Crystal, Space group, Method, Average volume per atom [A^3/atom], lab value
wurtzite AlN, -, PBE+D3(BJ), 10.4, volume = 10.43 Å³/atom (diffraction)
Al2 P1 Sb1, "P3m1, no. 156", DFT-PBE, 25.2, -